compound; symmetry; system; theory; cell volume per atom [Å^3/atom]; experiment
SiC; P3m1; -1.5% biaxial strain in the (0001) plane; PBEsol; 10.4; unstrained SiC (R3m): volume = 10.36 Å³/atom (diffraction)
NaYS2; R-3m; -; r2SCAN+rVV10; 22.3; volume = 22.49 Å³/atom (302 K, diffraction)
AlB2-type titanium diboride; P6/mmm, #191; +1.2% uniaxial strain along [1-100]; r2SCAN; 8.6; unstrained TiB2 (P6/mmm): volume = 8.55 Å³/atom (diffraction)
lithium carbodiimide; I4/mmm, #139; at 3 GPa; PW91; 11.2; Li2CN2 (I4/mmm) at ambient pressure: volume = 11.78 Å³/atom (diffraction)